With RPBE, we obtain for Ag3CuAu8 (C222) a volume of 19.5 Å³/atom.
With DFT (PBEsol), we obtain for monoclinic ZrO2 (P21/c) a calculated smallest direct gap of 3.631 eV. When it is measured, the smallest direct gap is 5.3 eV (monoclinic, electron energy loss spectroscopy).